Calculated properties

| Compound | Space group | System | expt. | Functional | Remark | Result |
|---|---|---|---|---|---|---|
| Sc2AlGaO6 | R3 | +2.4% biaxial strain in the (0001) plane | - | DFT-LDA | - | effective mass of electrons 0.59 m0 |
| L12 Ni3Al | - | at 16 GPa | Ni3Al (cubic Cu3Au type (L1_2), Pm-3m) at ambient pressure: ordered moment 0.075 μB (for Ni, magnetisation) | r2SCAN meta-GGA | - | DOS near E_F (about ±0.2 eV) 0.549 states/eV per atom; mean carrier speed at the Fermi energy 3.340 10⁵ m/s; spin polarization near the Fermi level -61.58 %; largest atomic spin magnetic moment 0.313 Bohr magnetons |
| WCrO4 | P-421m | +3% biaxial strain in the (110) plane, other dimensions held | - | r2SCAN meta-GGA | - | largest atomic spin magnetic moment 2.428 Bohr magnetons |
| C3 Ga5 N1 | P6_3mc | on the lattice of Al5C3N | - | DFT (PBEsol) | - | orientationally averaged effective hole mass (harmonic average) 0.505 m0 |
| As2 Co1 Mn1 Sr1 | I-4m2 | -0.8% biaxial strain in the (001) plane | - | DFT (PBEsol) | doubtful | strain perpendicular to the (001) plane 1.832 % |
| Al1 Ga1 N2 | P3m1 | - | - | DFT (PBEsol) | - | static k value 9.4 |
| Hf3ZrS6Se2 | Pm | - | - | DFT-LDA | doubtful: the gap is so narrow that the bands may be inverted | effective mass of electrons 0.39 m0 |
| kyawthuite (BiSbO4) | - | +1% biaxial strain in the (001) plane | - | DFT (PBEsol) | - | E_strain 1.671 meV per atom; mean in-plane stress σ_∥ (positive = tensile) 2.208 GPa |
| Pd1 S6 Ta2 | - | nanosheet, +3.2% biaxial strain in its plane | - | DFT (PBE) | - | EA 5.65 eV |
| Al1 Ga2 N4 Y1 | Pm | -2.4% biaxial strain in the (001) plane, other dimensions held | - | PET-OMat-S (machine-learned potential) | - | E_strain 16.39 meV per atom; mean in-plane stress σ_∥ (positive = tensile) -8.805 GPa |
| Al2 Ga1 In1 N4 | Pm | +2% biaxial strain in the (001) plane, other dimensions held | - | DFT (PBE) | - | orientationally averaged effective hole mass (harmonic average) 0.510 m0; E_strain 11.21 meV per atom; mean in-plane stress σ_∥ (positive = tensile) 7.247 GPa |
| SnWS4 | P2/m | at 3 GPa | - | DFT-LDA | - | DOS near E_F (about ±0.2 eV) 0.297 states/eV per atom |
| Bi1 Na2 O6 Sb1 | R3 | +1% biaxial strain in the (0001) plane, other dimensions held | - | SCAN | doubtful | orientationally averaged effective hole mass (harmonic average) 5.676 m0 |
| Al1 Co2 Ni1 | Pmmm | on the lattice of Co2PtAl | - | DFT-LDA | - | DOS near E_F (about ±0.2 eV) 1.489 states/eV per atom; mean carrier speed at the Fermi energy 1.823 10⁵ m/s; spin polarization near the Fermi level -72.05 %; largest atomic spin magnetic moment 1.163 Bohr magnetons |
| Si1 Ti1 | Cmmm | +1.5% biaxial strain in the (001) plane | - | LAK | - | DOS near E_F (about ±0.2 eV) 0.546 states/eV per atom; E_strain 4.021 meV per atom; mean in-plane stress σ_∥ (positive = tensile) 3.080 GPa |
| Co2 Ni3 Pd1 | P3m1 | - | - | DFT (PBEsol) | - | atomic volume 11.2 Å3/atom |
| HfTi3Si2Ge2 | Pm | -2% uniaxial strain along [100] | - | PET-OMAD-S (machine-learned potential) | - | E_strain 4.811 meV per atom; tension-positive uniaxial stress -5.011 GPa |
| Pd1 Se1 | P6_3/mmc | - | - | SevenNet-l3i5 (machine-learned potential) | - | total-energy difference E − E_P42/m 74.23 meV per atom |
| Ge3 Ni3 Pt1 Si1 | Pm | - | - | DFT (PBEsol) | - | smallest first-neighbour distance of silicon 2.239 Å; largest Si–ligand distance in the first coordination shell 2.432 Å |
| PtCo3Ge2Si2 | Pm | at 3 GPa | - | DFT-LDA | - | atomic volume 12.5 Å3/atom |
| Ge1 S2 Sn1 | R-3m | - | - | DFT (PBEsol) | - | wavenumber of the lowest-lying optical phonon at the Brillouin zone centre (negative if imaginary) -62.81 1/cm |
| Cr1 In1 O7 Zn4 | P6_3/mmc | - | - | PBE+U | - | atomic volume 12.4 Å3/atom |
| Co2 Ir1 Ni1 Si4 | Pm | - | - | DFT (PBEsol) | - | DOS near E_F (about ±0.2 eV) 0.408 states/eV per atom |
| Cd2 Mg1 S4 Zn1 | P3m1 | +1.5% biaxial strain in the (0001) plane, other dimensions held | - | DFT (PBEsol) | - | calculated direct band gap 1.482 eV |
| Br1 Cl3 K4 | R-3m | +2% biaxial strain in the (0001) plane | - | DFT (PBEsol) | - | static k value 5.5 |
| perovskite TlCrO3 | - | - | - | PBE+U | - | atomic volume 11.7 Å3/atom |
| Ca1 O4 Ti2 | Cmcm | -1.6% uniaxial strain along [010] | - | PET-OMat-S (machine-learned potential) | - | E_strain 1.707 meV per atom; tension-positive uniaxial stress -3.215 GPa |
| Li2 Mn1 Na2 O4 | Cmcm | - | - | PBE+U | - | cell length a 8.959 Å; unit cell dimension b 7.823 Å; lattice parameter c 6.472 Å |
| C2 Nb1 Ta1 V1 | R3m | - | - | r2SCAN meta-GGA | - | cell length a 3.093 Å; lattice parameter c 21.66 Å; density 9.681 g/cm³; mean nearest-neighbor separation 2.143 Å; smallest first-neighbour distance of tantalum 2.143 Å; largest Ta–ligand distance in the first coordination shell 2.143 Å |
| MoPtSi | F-43m | - | - | DFT (PBEsol) | - | DOS near E_F (about ±0.2 eV) 1.264 states/eV per atom; mean carrier speed at the Fermi energy 2.485 10⁵ m/s; VRH shear modulus G 9.77 GPa; E_VRH 28.87 GPa; stiffness matrix element C11 215.0 GPa; stiffness matrix element C12 200.8 GPa |
| 8H-ZnS | - | -1.5% uniaxial strain along [0001] | unstrained ZnS (8-layer polytype, P63mc): volume 19.71 Å³/atom (diffraction) | Stillinger-Weber (force field) | - | atomic volume 19.7 Å3/atom |
| Co3 Cu3 Sb2 | P4mm | - | - | PET-OMat-S (machine-learned potential) | - | wavenumber of the lowest-lying optical phonon at the Brillouin zone centre (negative if imaginary) 85.52 1/cm |